[r²SCAN+rVV10] K2Y4C6Te5 (space group P-3m1): atomic volume = 22.9 Å3/atom
[r²SCAN] lanthanum oxide (space group Pbcn): atomic volume = 17.2 Å3/atom [observed: La2O3 (Ia-3): volume 18.62 Å³/atom (diffraction)]
[HSEsol] Na20Ag4Ge7RuSe28 (space group P1): atomic volume = 25.1 Å3/atom
[r²SCAN+rVV10] GdSnI8O23Cl (space group P1): atomic volume = 16.3 Å3/atom
[GGA-PBEsol] V3C2 (space group R-3c): atomic volume = 10.0 Å3/atom
[r²SCAN+U] K2MnAs2O7 (space group P-42_1m): atomic volume = 16.8 Å3/atom
[r²SCAN] Zr3Ir (space group I-42m): atomic volume = 20.8 Å3/atom [observed: volume 20.59 Å³/atom (diffraction)]
[r²SCAN] CeGdO3F (space group Cmme): atomic volume = 13.6 Å3/atom
[HSE06+D3] rock-salt silver iodide: atomic volume = 27.0 Å3/atom [observed: AgI (P6mm): volume 34.45 Å³/atom (diffraction)]
[r²SCANh] CuZn26O27 (space group I4/mmm): atomic volume = 9.6 Å3/atom
[r²SCAN] BaBeSi (space group P4/nmm): atomic volume = 27.4 Å3/atom
[r²SCAN] scheelite-type barium tungstate: atomic volume = 16.8 Å3/atom
[r²SCAN] AcGe3 (space group P63/mmc): atomic volume = 23.6 Å3/atom
[r²SCAN] aluminum chromate (space group Pbcn): atomic volume = 11.3 Å3/atom
[r²SCAN] ZnPt2O6 (space group P4_2/mnm): atomic volume = 10.7 Å3/atom
[r²SCAN] La10Os7Ir3Si10 (space group Pmm2): atomic volume = 21.6 Å3/atom
[r²SCAN] Y2Zr7N10 (space group P63/mmc): atomic volume = 12.8 Å3/atom
[r²SCAN] Rh3GaSb (space group P3m1): atomic volume = 16.4 Å3/atom
[r²SCAN] WAlC2 (space group P6_3/mmc): atomic volume = 9.8 Å3/atom
[r²SCAN] Zr4N5 (space group I4): atomic volume = 13.1 Å3/atom
[HSE] CuHf3V8O24 (space group P-1): atomic volume = 13.2 Å3/atom
[r²SCAN] TiPt5Si (space group Cm): atomic volume = 15.3 Å3/atom
[r²SCAN] Li3Ti3V5Co8Si8 (space group R3m): atomic volume = 12.4 Å3/atom
[HSE] AgGaV2O7 (space group C2): atomic volume = 12.7 Å3/atom
[r²SCAN+rVV10] YPO4 (space group P21/c): atomic volume = 11.2 Å3/atom [observed: YPO4 (I41/amd): volume 11.87 Å³/atom (diffraction)]
[rev-vdW-DF2] MoTeSe (space group P31c): atomic volume = 23.8 Å3/atom
[r²SCAN] YbAgSn (space group P-6m2): atomic volume = 23.8 Å3/atom [observed: volume 24.03 Å³/atom (diffraction)]
[r²SCAN] Y5BiSb4 (space group I4/m): atomic volume = 30.3 Å3/atom
[r²SCAN] Au2TlP2 (space group Cmcm): atomic volume = 21.4 Å3/atom
[r²SCAN] Al3NbO4(PO4)2 (space group P2/c): atomic volume = 13.8 Å3/atom
[r²SCAN] Hf3SnO7 (space group Pca21): atomic volume = 12.3 Å3/atom
[r²SCAN] TaW2Pd (space group P4/nmm): atomic volume = 16.1 Å3/atom